DFT results

| Compound | Space group | Case | expt. | Theory | Remark | Result |
|---|---|---|---|---|---|---|
| In2Ga2As2BiSb | Pm | - | - | DFT (PBEsol) | - | density 6.051 g cm⁻³; mean nearest-neighbour distance 2.559 Å; average distance between Bi and its 4 nearest neighbours 2.747 Å; average distance between Sb and its 4 nearest neighbours 2.701 Å |
| GeHfN2O | Cm | - | - | DFT (PBEsol) | doubtful | hole effective mass (harmonic mean over directions) 2.207 m₀ |
| CaO (quicklime) | - | (001) surface slab, around 14 angstroms thick, outermost calcium swapped out for magnesium | - | RPBE | - | valence band maximum below the vacuum level 5.4 eV |
| epsilon-indium monoselenide | - | 2D slab, 2L | - | DFT-LDA | - | valence band maximum below the vacuum level 5.9 eV |
| TaVN2 | P-6 | - | - | DFT (PBE) | - | formation energy from the elements -1.1 eV per atom |
| AgGaNBr | R3m | (11-20) surface, film 6.7 angstroms in thickness | - | HSE06 hybrid DFT | - | calculated smallest direct gap 1.998 eV |
| CaMnFeP2 | I-4m2 | (100) surface, film 3.8 angstroms in thickness | - | DFT (PBEsol) | doubtful | E_surf 2.0 J/m2 |
| TaSi2 (tantalum disilicide) | - | (0001) surface slab, ≈9-Å-thick layer | - | PW91 | - | WF 4.3 eV |
| ordered GeS0.5Se0.5 | P2_1/m | 2D slab, 1-layer slab | GeS0.5Se0.5 (alloy, Pnma): ionisation energy 5.6 eV (XPS) | DFT (PBEsol) | - | valence band maximum below the vacuum level 4.7 eV |
| GaInO3 | R3c | - | GaInO3 (P63/mmc): volume 11.42 Å³/atom (diffraction) | DFT (PBEsol) | - | cell volume per atom 11 A^3/atom |
| BaSrTiSnO6 | F-43m | - | - | RPBE | doubtful | average electron effective mass 2.80 m₀ |
| InGaAlP3 | P3m1 | (11-20) surface, 4.0 Å film | - | DFT-LDA | - | valence band maximum below the vacuum level 5.8 eV |
| rh-indium(III) oxide | - | - | In2O3 (phase not stated): Young's modulus 160.03 GPa (film, 298 K, crystallised by plasma bombardment at -800 V bias, on glass, 30 nm indentation depth, nanoindentation) | SevenNet-l3i5 (machine-learned potential) | - | VRH shear modulus G 57.74 GPa; Young's modulus (Voigt–Reuss–Hill average) 153.6 GPa; elastic stiffness coefficient c11 255.6 GPa; elastic stiffness coefficient c12 135.4 GPa; elastic stiffness coefficient c13 100.8 GPa; elastic stiffness coefficient c33 194.3 GPa |
| Cd2AsCl | P3m1 | (11-20) surface, 6.7 Å film | - | DFT (PBEsol) | - | mean nearest-neighbour distance 2.552 Å; vertical distance between the film's topmost and bottommost nuclei 5.098 Å; shortest interatomic contact 2.503 Å |
| ε-FeSi-type nickel monosilicide | - | - | - | DFT-LDA | - | density of states within about 0.2 eV of the Fermi energy 0.329 states/eV per atom |
| alpha-quartz silica | - | (0001) surface, film 10.9 angstroms in thickness | SiO2 (amorphous): ionisation energy 9.4 eV | PBE+D3(BJ) | - | valence band maximum below the vacuum level 8.4 eV |
| LiBiO3 (lithium bismuthate) | R-3c | - | - | MACE-MPA-0 (machine-learned potential) | - | cell volume per atom 12 A^3/atom |
| Pb5SSe4 | I4/mmm | (110) surface, 9.1 Å film | - | PET-OMat-S (machine-learned potential) | - | E_surf 0.2 J/m2 |
| Ti3Cr2N5 | C2/m | - | - | PET-OMat-S (machine-learned potential) | - | VRH shear modulus G 127.8 GPa; Young's modulus (Voigt–Reuss–Hill average) 323.0 GPa; Poisson's ratio ν_H in the Hill approximation 0.263; longitudinal sound velocity v_l (polycrystalline) 8.370 km/s; transverse sound velocity v_t of the polycrystalline aggregate 4.744 km/s; Debye temperature Θ_D from the average sound velocity 747.2 K |
| VFe2Sn | Fm-3m | Sb substituting for Sn, 25% Sb | - | DFT (PBEsol) | not the ground state | density of states within about 0.4 eV of the Fermi energy 1.085 states/eV per atom; spin polarization near the Fermi level 39.26 %; M_tot per cell 4.421 μB; highest spin moment of any atom 0.735 μB |
| CuAu-ordered GaAs0.5P0.5 | - | - | - | GFN1-xTB (tight binding) | - | VRH shear modulus G 33.56 GPa; Young's modulus (Voigt–Reuss–Hill average) 85.45 GPa; alloy formation enthalpy from the F-43m parent compounds GaP and GaAs -20.53 meV/atom; Poisson's ratio ν_H in the Hill approximation 0.273; longitudinal sound velocity v_l (polycrystalline) 4.946 km/s; transverse sound velocity v_t of the polycrystalline aggregate 2.764 km/s |
| Sr6MgCdIr2O12 | R32 | - | - | DFT-LDA | doubtful | density of states within about 0.4 eV of the Fermi energy 0.365 states/eV per atom; spin polarization near the Fermi level -30.78 % |
| InP3 (indium triphosphide) | R-3m | As-for-P substitution, 8.33% As doping | - | r2SCAN meta-GGA | doubtful | density of states within about 0.4 eV of the Fermi energy 0.108 states/eV per atom |
| ordered ZnS0.5Te0.5 | P3m1 | (11-20) surface, film 8.1 angstroms in thickness | bulk ZnS0.5Te0.5 (alloy): band gap 2.36 eV | HSE03 | - | calculated energy gap 2.8 eV |